{"formula": "MgZn3Te4", "sg": "P3m1", "lab value": "MgZn3Te4 (alloy, F-43m): band gap 2.4 eV (UV-vis-NIR transmittance)", "xc": "GW (G₀W₀@r2SCAN)", "computed band gap [eV]": 2.57}